Simulation summary

| formula | space group | system | expt. | theory | remark | result |
|---|---|---|---|---|---|---|
| PtAg3 | #221 | +2% uniaxial strain along [001], other dimensions held | - | r2SCAN | - | density of states within about 0.2 eV of the Fermi level 0.285 states/eV per atom; mean Fermi velocity 9.975 10⁵ m/s; energy relative to the unstrained cell 3.433 meV/atom; uniaxial stress, positive in tension 3.211 GPa |
| Nb7Mo | #139 | - | - | HSEsol | - | density of states within about 0.2 eV of the Fermi level 1.019 states/eV per atom |
| HfSnSe4 | #10 | - | - | LDA | - | density of states within about 0.2 eV of the Fermi level 0.258 states/eV per atom |
| ordered Ba0.5Sr0.5Ni2 | #71 | - | - | HSE06 | doubtful: the average over energy may be far from the value at the Fermi level itself, and can even change the other way | density of states within about 0.2 eV of the Fermi level 0.286 states/eV per atom |
| V2Ni | #69 | +2% biaxial strain in the (010) plane | - | r2SCAN | - | density of states within about 0.2 eV of the Fermi level 1.005 states/eV per atom; mean Fermi velocity 3.373 10⁵ m/s; energy relative to the unstrained cell 7.623 meV/atom; mean in-plane stress, positive in tension 4.677 GPa |
| TaSi2C3 | #156 | +2% uniaxial strain along [0001] | - | HSEsol | - | density of states within about 0.2 eV of the Fermi level 0.282 states/eV per atom; energy relative to the unstrained cell 6.041 meV/atom; uniaxial stress, positive in tension 8.353 GPa |
| CaCo3B | #221 | - | - | HSE06 | - | density of states within about 0.2 eV of the Fermi level 0.291 states/eV per atom; spin polarisation near the Fermi level -20.85 %; largest spin moment on one atom 2.163 μB |
| MoNi5 | #65 | - | - | AM05 | - | density of states within about 0.2 eV of the Fermi level 0.911 states/eV per atom |
| W3Rh | #71 | - | - | LDA | - | density of states within about 0.2 eV of the Fermi level 0.927 states/eV per atom; mean Fermi velocity 3.556 10⁵ m/s |
| TiNbAl2 | #123 | - | - | HSE06 | - | density of states within about 0.2 eV of the Fermi level 0.397 states/eV per atom; mean Fermi velocity 6.931 10⁵ m/s |
| Ta | Im-3m | +2.4% uniaxial strain along [111] | unstrained Ta (Im-3m): plasma energy 6.2 eV, plasma energy 7.2 eV (295 K, Drude fit) | r2SCAN | - | density of states within about 0.2 eV of the Fermi level 1.316 states/eV per atom; mean Fermi velocity 5.950 10⁵ m/s; Drude plasma energy (mean over directions) 8.751 eV; Drude plasma energy (in the basal plane) 8.745 eV; Drude plasma energy (along c) 8.763 eV; resistivity times mean free path, ρλ (mean over directions) 4.359 10⁻¹⁶ Ω m² |
| Zr2AgGa | #123 | - | - | r2SCAN | - | density of states within about 0.2 eV of the Fermi level 0.819 states/eV per atom; mean Fermi velocity 3.852 10⁵ m/s |
| RuRh2Zn | #119 | - | - | r2SCAN | - | density of states within about 0.2 eV of the Fermi level 0.954 states/eV per atom; mean Fermi velocity 3.473 10⁵ m/s; Drude plasma energy (along c) 3.671 eV; resistivity times mean free path, ρλ (mean over directions) 7.494 10⁻¹⁶ Ω m²; resistivity times mean free path, ρλ (in the basal plane) 6.384 10⁻¹⁶ Ω m²; resistivity times mean free path, ρλ (along c) 11.49 10⁻¹⁶ Ω m² |
| full-Heusler TiNi2In | - | - | - | SOGGA | - | density of states within about 0.2 eV of the Fermi level 0.856 states/eV per atom; mean Fermi velocity 2.904 10⁵ m/s |
| ordered In0.2Ga0.8Bi | #119 | - | - | optB88-vdW | - | density of states within about 0.2 eV of the Fermi level 0.157 states/eV per atom |
| Ca2Au3Si | #25 | on the lattice of Sr2Au3Si | - | vdW-DF-cx | - | density of states within about 0.2 eV of the Fermi level 0.484 states/eV per atom |
| GdGaAl3 | #107 | - | - | HSE06 | - | density of states within about 0.2 eV of the Fermi level 0.424 states/eV per atom; spin polarisation near the Fermi level 1.84 %; largest spin moment on one atom 7.183 μB |
| TiCdGa2 | P4/mmm | - | - | HSE06 | - | density of states within about 0.2 eV of the Fermi level 0.279 states/eV per atom; mean Fermi velocity 7.012 10⁵ m/s; shear modulus (Hill average) 53.09 GPa; Young's modulus (Hill average) 135.6 GPa; elastic constant C11 176.0 GPa; elastic constant C12 63.45 GPa |
| LaIrCo2 | #166 | on the lattice of LaFeCo2 | - | PBEsol | - | density of states within about 0.2 eV of the Fermi level 1.055 states/eV per atom; mean Fermi velocity 2.249 10⁵ m/s; spin polarisation near the Fermi level -57.06 %; largest spin moment on one atom 0.774 μB |
| TiSTe | #187 | at 6 GPa | - | rVV10 | - | density of states within about 0.2 eV of the Fermi level 0.838 states/eV per atom; spin polarisation near the Fermi level 24.35 %; largest spin moment on one atom 0.198 μB |
| La2Sc2Ge2N | #139 | - | - | r2SCAN | - | density of states within about 0.2 eV of the Fermi level 0.823 states/eV per atom |
| VWNbRu | #216 | - | - | PBEsol | - | density of states within about 0.2 eV of the Fermi level 0.692 states/eV per atom; shear modulus (Hill average) 117.9 GPa; Young's modulus (Hill average) 307.5 GPa; elastic constant C11 464.6 GPa; elastic constant C12 159.9 GPa; elastic constant C44 99.21 GPa |
| Ag2CuSn | #123 | - | - | r2SCAN | - | density of states within about 0.2 eV of the Fermi level 0.287 states/eV per atom; mean Fermi velocity 11.60 10⁵ m/s; Drude plasma energy (mean over directions) 8.180 eV; Drude plasma energy (in the basal plane) 8.215 eV; Drude plasma energy (along c) 8.108 eV; resistivity times mean free path, ρλ (mean over directions) 9.158 10⁻¹⁶ Ω m² |
| Nb2B3 | #44 | on the lattice of W2B3 | - | MS2 | - | density of states within about 0.2 eV of the Fermi level 0.414 states/eV per atom |